rSCAN run on Ag (Fm-3m) finished: average v_F = 14.72 10⁵ m/s
PW91 run on tetragonal TiBaO3 finished: calculated smallest valence-to-conduction band gap at the same k-point = 2.366 eV; vs measured: smallest direct gap = 3.05 eV (tetragonal, single crystal, 298 K, from k^2 extrapolation, optical absorption edge)
PET-OMat-S+D3(BJ) (machine-learned potential) run on InS (P63/mmc) finished: volume per atom = 26 Å³/atom; vs measured: InS (Pnnm): volume = 23.29 Å³/atom (diffraction)
MACE-MPA-0 (machine-learned potential) run on Ru2Co2NiSi10 (R3m) finished: volume per atom = 14 Å³/atom
DFT (PBE) run on Ge2As2Te5 (P-3m1), under 1 GPa pressure (remark: doubtful: the gap is so narrow that the bands may be inverted) finished: average electron effective mass = 0.08 m0
DFT (PBEsol) run on Pt2AgZn (Pmmm), -1% biaxial strain in the (100) plane (remark: without LO-TO splitting) finished: highest phonon wavenumber at q = 0 (without LO–TO splitting) = 208 cm^-1
optB86b-vdW run on AuNiY2Mg (Cmmm) finished: volume per atom = 22 Å³/atom
PW91 run on Au3Co3Fe2 (Pmmm), under 8 GPa pressure finished: electronic density of states near the Fermi level (within about 0.2 eV) = 0.786 states/eV per atom, spin polarization near the Fermi level = -64.05 %, largest local spin magnetic moment μ_spin = 2.962 Bohr magnetons
EAM (force field) run on Pd2PtFe9 (P4/mmm), +1% isotropic strain within the (001) plane finished: volume per atom = 12 Å³/atom
HSEsol run on In2SbAs (P-4m2), ordered P-4m2 structure with 67% unlike-atom pairs finished: calculated band-gap energy = 0.0 eV; vs measured: InAs0.50Sb0.50 (alloy, zinc blende, F-43m): band gap = 0.11 eV (film, 5 K, magneto-infrared transmission)
DFT (PBEsol) run on InGa5As6 (Pmm2) finished: volume per atom = 24 Å³/atom
BLYP+D3 run on Mg2PbSeTe2 (Imm2), +1% [010] uniaxial strain finished: E_strained − E_unstrained = 0.142 meV per atom, tension-positive uniaxial stress = 0.097 GPa
r2SCAN meta-GGA run on Mn (I4/mmm) finished: electronic density of states near the Fermi level (within about 0.4 eV) = 1.002 states/eV per atom, largest local spin magnetic moment μ_spin = 2.583 Bohr magnetons; vs measured: Mn (I-43m): ordered moment = 0.6 μB (for Mn)
DFT-LDA run on SnSi7 (Pm), +1.5% isotropic strain within the (100) plane finished: volume per atom = 22 Å³/atom
PW91 run on MoHfN2 (P-6m2) (remark: doubtful: it includes the strain energy of another functional's geometry) finished: formation enthalpy = -1.2 eV/atom
optB88-vdW run on TaTi2N3 (R32) finished: electronic density of states near the Fermi level (within about 0.2 eV) = 0.757 states/eV per atom